Computed values

According to r2SCAN+D3(BJ), beta-tellurium trioxide (-4.5% equibiaxial strain in (11$\bar{2}$0)) has an energy difference ΔE with respect to the unstrained lattice of 55.69 meV per atom and an average in-plane stress (tensile positive) of -18.72 GPa.
At the DFT-PBEsol level, CsZnBiBr$_6$ (cesium zinc bismuth bromide) (P312) (lattice parameters set to CsCdBiBr$_6$ values) shows a softest optical mode frequency at q = 0 (negative if unstable) of 25.79 cm⁻¹, an average electronic part of the relative permittivity of 3.523, a n$_{avg}$ (long-wavelength limit, mean over directions) of 1.877 and a Δn (n$_e$ − n$_o$) of -0.277.
According to PET-MAD-S 1.6 (machine-learned potential), Mg$_2$Cd$_2$HgTe$_5$ (magnesium cadmium mercury telluride) (R3m) (at a pressure of 1.5 GPa) (remark: without LO-TO splitting) has a highest Γ-point phonon frequency of 293 cm⁻¹.
According to DFT-r2SCAN, Ti$_6$PtTe$_2$ (titanium platinum telluride) (P$\bar{6}$2m) has an electron-phonon resistivity at 300 K of 61.5 μΩ·cm.
According to HISS, 1T-chromium ditelluride has a largest local magnetic moment (spin contribution) of 3.431 μB.
At the PET-MAD-S 1.6 (machine-learned potential) level, CaAuSi$_3$ (calcium gold silicide) (I4mm) shows an elastic modulus C$_{44}$ of 42.88 GPa, a Poisson's ratio from the Hill-averaged bulk and shear moduli of 0.346, a polycrystalline longitudinal elastic wave velocity v$_l$ of 4.764 km s⁻¹, a transverse sound velocity v$_t$ of the polycrystalline aggregate of 2.312 km s⁻¹ and an elastic Debye temperature θ$_D$ of 292.7 K.
At the DFT-HSE06 level, PtGe (platinum monogermanide) (P2$_1$3) shows a softest optical mode frequency at q = 0 (negative if unstable) of 31.66 cm⁻¹.
At the HSEsol level, HfNi$_2$Si$_2$ (hafnium nickel silicide) (I4/mmm) shows an average volume per atom of 13.1 A^3/atom.
At the DFT-r2SCAN level, SnGe5Si2 (Cmm2) (+4.5% biaxial strain in the (001) plane, other dimensions held) shows a N(E) within ~0.2 eV of E$_F$ of 0.032 states/eV per atom, an energy difference ΔE with respect to the unstrained lattice of 44.69 meV per atom and an average in-plane stress (tensile positive) of 6.096 GPa.
According to revPBE0, CdB$_2$TiO$_6$ (R$\bar{3}$) (remark: without LO-TO splitting) has a highest Γ-point phonon frequency of 1229 cm⁻¹.
According to GAM, δ-Al3Ni2 (P-3m1) has a N(E) within ~0.2 eV of E$_F$ of 0.294 states/eV per atom.
At the DFT-HSE06 level, Ti$_4$RuPd intermetallic (P4/mmm) (-3% equibiaxial strain in (001)) (remark: doubtful: the average over energy may be far from the value at the Fermi level itself, and can even change the other way) shows a N(E) within ~0.2 eV of E$_F$ of 0.609 states/eV per atom.
At the vdW-DF3-opt2 level, YAlO2S (P4mm) (remark: doubtful) shows a hole effective mass m$_h$* harmonically averaged over directions of 0.786 m₀.
According to DFT (LDA), BaSrNF (R3m) has an E$_f$ of -2.02 eV per atom.
At the PET-OMAD-S (machine-learned potential) level, Pb$_4$SSe$_2$Te (C2/m) shows a softest optical mode frequency at q = 0 (negative if unstable) of 35.06 cm⁻¹.
According to DFT-PBEsol, VMoN2 (Amm2) has a softest optical mode frequency at q = 0 (negative if unstable) of 219.0 cm⁻¹, an electron-phonon coupling constant λ of 0.370 and an electronic mean free path at T = 300 K of 7.383 nm.
At the DFT-HSE06 level, SnGe5C2 (R3m) (-1.5% biaxial strain in the (0001) plane) shows a N(E) within ~0.2 eV of E$_F$ of 0.057 states/eV per atom, an energy difference ΔE with respect to the unstrained lattice of 5.480 meV per atom and an average in-plane stress (tensile positive) of -3.275 GPa.
At the DFT-PBEsol level, Fr$_4$ZnAs$_2$ (francium zinc arsenide) (R$\bar{3}$m) shows a G$_{Hill}$ of 6.18 GPa, a Young's modulus (Voigt–Reuss–Hill average) of 16.06 GPa, an elastic modulus C$_{11}$ of 22.73 GPa, an elastic modulus C$_{12}$ of 9.90 GPa, an elastic modulus C$_{13}$ of 6.29 GPa and an elastic modulus C$_{33}$ of 29.66 GPa.
At the DFT-PBEsol level, Ga2TaNbO8 (Cm) shows a G$_{Hill}$ of 64.75 GPa, a Young's modulus (Voigt–Reuss–Hill average) of 173.9 GPa, an ω$_{max}$(Γ) of the simulation cell of 918.2 cm⁻¹, an excess enthalpy over a mechanical mixture of C2/m GaNbO$_4$ and C2/m GaTaO$_4$ of 0.150 meV per atom, a Poisson's ratio from the Hill-averaged bulk and shear moduli of 0.343 and a polycrystalline longitudinal elastic wave velocity v$_l$ of 6.715 km s⁻¹.
At the GFN1-xTB (tight binding) level, alpha-silicon nitride (under +6.75% shear between [0001] and [11$\bar{2}$0]) shows an energy difference ΔE with respect to the unstrained lattice of 13.33 meV per atom and a shear stress of 5.530 GPa.
At the DFT-HSE06 level, BaTiN2 (P4/nmm) shows a calculated smallest direct gap of 2.014 eV, a G$_{Hill}$ of 51.39 GPa, a Young's modulus (Voigt–Reuss–Hill average) of 133.5 GPa, an elastic modulus C$_{11}$ of 196.2 GPa, an elastic modulus C$_{12}$ of 140.9 GPa and an elastic modulus C$_{13}$ of 62.94 GPa.
At the DFT-PBEsol level, PbGe2S2Se (Cmc21) shows an E$_f$ of -0.32 eV per atom.
At the r2SCAN+SOC level, YNbSe$_4$ (yttrium niobium selenide) (C2/c) (-2% equibiaxial strain in (010)) shows a N(E) within ~0.4 eV of E$_F$ of 0.086 states/eV per atom.
According to SevenNet-l3i5 (machine-learned potential), Y3LuZn2In2 (I4mm) (remark: doubtful: it relaxed to a cell whose proportions differ from the given one's by over 8%) has a bulk modulus B$_0$ of 60 GPa.
At the rVV10 level, Sb$_4$Se$_3$ (Pnma) (at a pressure of 1 GPa) (remark: without LO-TO splitting) shows a highest Γ-point phonon frequency of 191 cm⁻¹.
According to DFT-HSE06, 6H-zinc(II) sulfide (at a pressure of 4.5 GPa) has a calculated smallest direct gap of 3.572 eV. When ZnS (6H, P63mc) at ambient pressure is measured, the band gap is 3.84 eV.
At the DFT-r2SCAN level, GaPOSe2S (P1) shows an average volume per atom of 23.1 A^3/atom.
At the MACE-MPA-0 (machine-learned potential) level, In3AlN3Sb (R3m) (remark: doubtful: the cell is unstable against strain in DFT) shows a G$_{Hill}$ of 21.31 GPa, a Young's modulus (Voigt–Reuss–Hill average) of 56.51 GPa, an elastic modulus C$_{11}$ of 128.1 GPa, an elastic modulus C$_{12}$ of 66.45 GPa, an elastic modulus C$_{13}$ of 18.92 GPa and an elastic modulus C$_{33}$ of 68.31 GPa.
At the OFR2 level, Ga$_4$BP$_4$Sb (R3m) shows an average volume per atom of 19.9 A^3/atom.
According to DFT-PBEsol, L12 Ni3Sn (Pm-3m) (+1.6% uniaxial strain along [001]) has a N(E) within ~0.2 eV of E$_F$ of 0.687 states/eV per atom, a mean Fermi velocity ⟨v$_F$⟩ of 1.485 10⁵ m/s, an energy difference ΔE with respect to the unstrained lattice of 1.711 meV per atom and a uniaxial stress (+ tensile, − compressive) of 2.855 GPa.
According to rev-vdW-DF2, TeBiBr (P3m1) has a softest optical mode frequency at q = 0 (negative if unstable) of 71.97 cm⁻¹, a κ$_l$,avg (300 K) of 2.070 W/m·K, an in-plane (⊥ c) lattice thermal conductivity at 300 K of 2.721 W/m·K, a lattice thermal conductivity parallel to c (300 K) of 0.769 W/m·K and a directionally averaged lattice thermal conductivity at 300 K without isotope scattering of 2.084 W/m·K. Measurements on TeBiBr (P3m1) find a thermal conductivity of 1.3 W/(m K) (295 K, less the electrons' part, experimental lattice part).
At the optB86b-vdW level, YNaSTe (R3m) (lattice parameters set to YInSTe values) shows a calculated bandgap of 1.25 eV.